First-principles data

In2TeS2 [Cc, No. 9]
functional: PBEsol
computed E_gap: 0.9 eV

MgZnCl4 [P2/m, No. 10]
functional: HSE06@PBE
computed E_gap: 5.8 eV

Zn3SSe2(10-10) surface [P6_3mc, No. 186], 3.4 Å thick layer
functional: RPBE+U
computed E_gap: 2.6 eV

Li2CoTiO4 [C2/m, No. 12]
functional: r2SCAN
computed E_gap: 0.7 eV

Y2TaNbO8 [C2, No. 5]
functional: HSE06@PBE
computed E_gap: 5.7 eV

InAl3Ga2N6 [P1, No. 1]
functional: PBEsol
computed E_gap: 2.3 eV

BaPbTi2O6 [I4mm, No. 107]
functional: PBEsol+U
computed E_gap: 2.5 eV

Mg3Hg3Se5S [Cm, No. 8]
functional: AM05
computed E_gap: 0.5 eV

CdZnSeTe [R3m, No. 160]
functional: HSE06
computed E_gap: 1.7 eV

SnSSe [P3m1, No. 156]
functional: HSE06
computed E_gap: 1.5 eV
measured: SnSSe (alloy, P-3m1): band gap 1.59 eV (nanostructure, diffuse reflectance)

LaPd2Sb2(100) surface [P4/nmm, No. 129], 7.0 Å thick layer
functional: rev-vdW-DF2
computed E_gap: 0.0 eV
measured: bulk LaPd2Sb2 (P4/nmm): band gap 0 eV (a metal, no gap)

α-quartz SiO2(0001) surface [P3_121, No. 152], 7.3 Å thick layer
functional: PBE
computed E_gap: 3.7 eV
measured: bulk SiO2 (quartz, P3121): band gap 9.0 eV (approximate)